Simulation summary

When RuCo (space group P-3m1) is calculated with DFT-PBE, the density of states within about 0.2 eV of the Fermi level is 1.054 states/eV per atom, the mean Fermi velocity is 3.713 10⁵ m/s, the spin polarisation near the Fermi level is -11.84 %, the largest spin moment on one atom is 1.477 μB, the Drude plasma energy (mean over directions) is 6.336 eV and the Drude plasma energy (in the basal plane) is 6.227 eV.
When SiGe (space group P2/c) is calculated with DFT-PBEsol, the density of states within about 0.2 eV of the Fermi level is 0.378 states/eV per atom.
We ran DFT-PBEsol on LaRu3Si2 (space group P6/mmm) (ε_biax = -1% in the (10-10) plane) and found that its density of states within about 0.2 eV of the Fermi level is 0.879 states/eV per atom, its energy relative to the unstrained cell is 3.037 meV/atom and its mean in-plane stress, positive in tension is -3.149 GPa.
We ran DFT (r2SCAN) on TiNbN2 (space group P-6m2) (using the HfNbN2 cell parameters) and found that its density of states within about 0.2 eV of the Fermi level is 0.526 states/eV per atom and its mean Fermi velocity is 3.178 10⁵ m/s.
We ran DFT (r2SCAN) on Mn6SiSnC2 (space group P4/mmm) and found that its density of states within about 0.2 eV of the Fermi level is 0.791 states/eV per atom, its spin polarisation near the Fermi level is -34.64 % and its largest spin moment on one atom is 2.675 μB.
When Hf2NbNiSi4 (space group Pm) is calculated with DFT-PBE, the density of states within about 0.2 eV of the Fermi level is 0.439 states/eV per atom.
We ran PW91 on a sheet of Mo2S3Se (on the lattice of Sn2S3Se) (remark: doubtful) and found that its density of states within about 0.2 eV of the Fermi level is 0.453 states/eV per atom.
We ran DFT-PBEsol on Ca3ZrCAs2 (space group P-6m2) (remark: doubtful) and found that its density of states within about 0.2 eV of the Fermi level is 0.431 states/eV per atom.
We ran DFT (r2SCAN) on rock-salt TiC (space group Fm-3m) (at 5 GPa) and found that its density of states within about 0.2 eV of the Fermi level is 0.127 states/eV per atom and its melting point is 3477 K. As measured, TiC (B1 (NaCl), Fm-3m) at ambient pressure has a melting point of 3067 °C (MC_x).
When Pd3AuSn2 (space group P-3m1) (-2% uniaxial strain along [1-100]) is calculated with DFT-PBE, the density of states within about 0.2 eV of the Fermi level is 0.337 states/eV per atom.
We ran DFT-PBE on Cd3Cu3P4 (space group P-42m) (at 6 GPa) (remark: doubtful) and found that its density of states within about 0.2 eV of the Fermi level is 0.487 states/eV per atom.
When ScTiIr6B (space group F-43m) is calculated with DFT-PBE, the density of states within about 0.2 eV of the Fermi level is 0.340 states/eV per atom.
We ran RPBE on RbCuTaN2 (space group P-4m2) and found that its density of states within about 0.2 eV of the Fermi level is 0.612 states/eV per atom.
We ran DFT-PBE on Pt6PbSb (space group P4/mmm) (-0.75% uniaxial strain along [110]) (remark: doubtful) and found that its density of states within about 0.2 eV of the Fermi level is 0.522 states/eV per atom.
We ran LAK on Ti2GaAl (space group Pmmm) and found that its density of states within about 0.2 eV of the Fermi level is 0.685 states/eV per atom.
We ran DFT-PBE on CaMnSi (space group P4/nmm) (uniaxial strain ∥ [001]: +1.5%) and found that its density of states within about 0.2 eV of the Fermi level is 0.708 states/eV per atom, its spin polarisation near the Fermi level is -13.00 % and its largest spin moment on one atom is 2.063 μB. In the lab, unstrained CaMnSi (P4/nmm) shows an ordered moment of 3.27 μB (powder, for Mn, neutron diffraction).
When B27 titanium monosilicide is calculated with DFT-PBEsol (remark: doubtful: the average over energy may be far from the value at the Fermi level itself, and can even change the other way), the density of states within about 0.2 eV of the Fermi level is 0.317 states/eV per atom.
We ran DFT-PBEsol on CsGaOS (space group Pmm2) (using the CsGaOSe cell parameters) and found that its density of states within about 0.2 eV of the Fermi level is 0.102 states/eV per atom.
We ran LDA (VWN) on Ni2Ge (space group P63/mmc) (at 1.5 GPa) and found that its density of states within about 0.2 eV of the Fermi level is 0.608 states/eV per atom.
We ran SCAN on Ti3ScN (space group Pm-3m) (at 1.5 GPa) and found that its density of states within about 0.2 eV of the Fermi level is 1.082 states/eV per atom.
We ran DFT-PBE on MnFeCo (space group I4mm) and found that its density of states within about 0.2 eV of the Fermi level is 1.159 states/eV per atom, its mean Fermi velocity is 2.779 10⁵ m/s, its spin polarisation near the Fermi level is 36.47 % and its largest spin moment on one atom is 2.365 μB.
When Li4Au2PbSn (space group R3m) is calculated with DFT-PBEsol, the density of states within about 0.2 eV of the Fermi level is 0.246 states/eV per atom.
When CsCl-type HfRu is calculated with r²SCAN+rVV10, the density of states within about 0.2 eV of the Fermi level is 0.180 states/eV per atom, the mean Fermi velocity is 8.021 10⁵ m/s, the shear modulus (Hill average) is 112.0 GPa, the Young's modulus (Hill average) is 286.6 GPa, the elastic constant C11 is 421.8 GPa and the elastic constant C12 is 113.5 GPa.
When Co2ZrSi2 (space group I4/mmm) is calculated with DFT-PBE, the density of states within about 0.2 eV of the Fermi level is 0.524 states/eV per atom.